cubic Na₃SbSe₃ (Pm3̄m) was studied in HSE, where its calculated band gap Eg equals 0.00 eV.

rhombohedral Fe₂MnNiO₆ (R3) was studied in r²SCAN+U, where its crystallographic density Dx equals 5.45 g/cc and its decomposition energy (negative if stable) equals 41 meV per atom.

CoRhIn2 (P4/mmm) was studied in GGA-PBE, where its ΔHf equals -0.12 eV per atom.

Within r²SCAN, LuHfFe4 (F-43m) is found to have a highest magnetic moment on any atom of 2.49 μB, a saturation magnetic polarisation Js of 0.93 T, an absolute DOS spin polarization at EF of 21 % and an energy by which FM order is favored over the best competing order of 130 meV per magnetic atom.

Within GGA-PBE, orthorhombic GaCo₂La (Pmma) is found to have a volume of 18.0 Å3/atom.

monoclinic CoNiF₅ (C2) was studied in r²SCAN+U, where its crystallographic density Dx equals 4.47 g/cc and its decomposition energy (negative if stable) equals 39 meV per atom.

Within r²SCAN, hexagonal CrLi₂H₆ (P6̄2m) is found to have a calculated minimum vertical gap between the valence and conduction bands of 0.62 eV.

cubic ordered Cs₀.₅Rb₀.₅SnI₃ (Fm3̄m) (temperature: 300) was studied in PET-OMAD, anharmonic (SCPH), on a structure that the potential relaxed and DFT didn't, where its lowest static mode wavenumber in the superlattice at 300 K from SCPH using a machine-learned force field equals -15 cm⁻¹, its static frequency of the softest cell-doubling mode at 300 K (SCPH, machine-learned potential) equals -15 cm⁻¹ and its anharmonicity metric σA (MLFF-based SCPH, T = 300 K) equals 0.72.

Within r²SCAN+rVV10, trigonal Bi₂Eu₂S₅ (P3̄m1) is found to have a calculated band gap Eg of 0.00 eV.

Within r²SCAN, monoclinic Ba₂BC₃N₃ (Cm) is found to have a ΔHf of -0.43 eV per atom.

Within r²SCAN, hexagonal Pd₃OsRe₄ (P6̄m2) is found to have a calculated band gap Eg of 0.00 eV.

Within r²SCAN, AlF3 (P6322) is found to have a crystallographic density Dx of 3.59 g/cc, a decomposition energy (negative if stable) of 51 meV per atom and an E_coh of 5.38 eV per atom. In experiments on AlF3 (R-3c), the density is 3.07 g/cm³ (288 to 298 K) and the cohesive energy is 510 kcal/mol (298 K).

Within r²SCAN+rVV10, trigonal FeOF (P31m) is found to have a magnetic moment per atom of 0.56 μB per atom.

Within r²SCAN, monoclinic RhMg₃ (C2/m) is found to have a ΔHf of -0.32 eV per atom.

Within GGA-PBE, Sc2OSe (P4/mmm) is found to have a ΔHf of -2.06 eV per atom.

Within r²SCAN+rVV10, triclinic Hf₃Sc₂Bi₂S₁₂ (P1) is found to have a ΔHf of -1.51 eV per atom.

Within r²SCAN, monoclinic Os₃CrV₂Ta₂ (Pm) is found to have a highest magnetic moment on any atom of 1.55 μB, a saturation magnetic polarisation Js of 0.12 T, an absolute DOS spin polarization at EF of 27 % and an energy by which FM order is favored over the best competing order of 3 meV per magnetic atom.

tetragonal ZnIr₄MgKP₂ (P4/mmm) was studied in r²SCAN, where its magnetic moment per atom equals 0.00 μB per atom.

tetragonal InAgTe₂ (P4/mmm) was studied in r²SCAN, where its ΔHf equals -0.23 eV per atom. In experiments on InAgTe2 (I-42d), the formation enthalpy is -123 kJ/mol.

monoclinic MoFe₃Sr₄O₁₂ (Cm) was studied in r²SCAN+U, where its ΔHf equals -2.39 eV per atom.

monoclinic WCrCsCl₆ (C2) was studied in r²SCAN+U, where its volume equals 32.4 Å3/atom.

monoclinic IrNiSm₂O₆ (P2₁/c) was studied in HSE (remark: 4f levels left out), where its calculated band gap Eg equals 1.27 eV.

orthorhombic Ba₅P₄ (Cmce) was studied in r²SCAN+rVV10, where its volume equals 32.3 Å3/atom. In the lab, Ba5P4 (Pnma) shows a volume of 32.10 Å³/atom (diffraction).

rhombohedral TaRbN₂ (R3̄m) was studied in GGA-PBE, where its shear modulus G equals 85 GPa and its elastic modulus (E) equals 207 GPa.

Within GGA-PBE, hexagonal MoHfSi (P6̄2m) is found to have a B0 of 183 GPa.

Within GGA-PBE, ErCo2B2 (P-1) (remark: 4f moments left out) is found to have a magnetic moment per atom of 0.00 μB per atom.

tetragonal Fe₂Ca₃O₅Cl₂ (I4/mmm) was studied in r²SCAN+U, where its crystallographic density Dx equals 3.67 g/cc and its decomposition energy (negative if stable) equals 21 meV per atom.

Within r²SCAN+U, monoclinic Co₃ZnO₄ (Pm) is found to have a crystallographic density Dx of 5.33 g/cc and a decomposition energy (negative if stable) of 3 meV per atom.

Within an optimally tuned hybrid with spin-orbit coupling, orthorhombic RaSiO₂S (P2₁2₁2₁) is found to have a calculated band gap Eg of 6.55 eV.

Within r²SCAN, orthorhombic Ra₃AsAt₃ (Pmmm) is found to have a calculated band gap Eg of 1.44 eV.

Within r²SCAN, cubic Co₅O₈ (F4̄3m) is found to have a magnetic moment per atom of 0.38 μB per atom.

CoTcCl6 (R-3) was studied in r²SCAN+U, where its highest magnetic moment on any atom equals 2.64 μB, its saturation magnetic polarisation Js equals 0.00 T and its energy by which FM order is favored over the best competing order equals -57.8 meV per magnetic atom.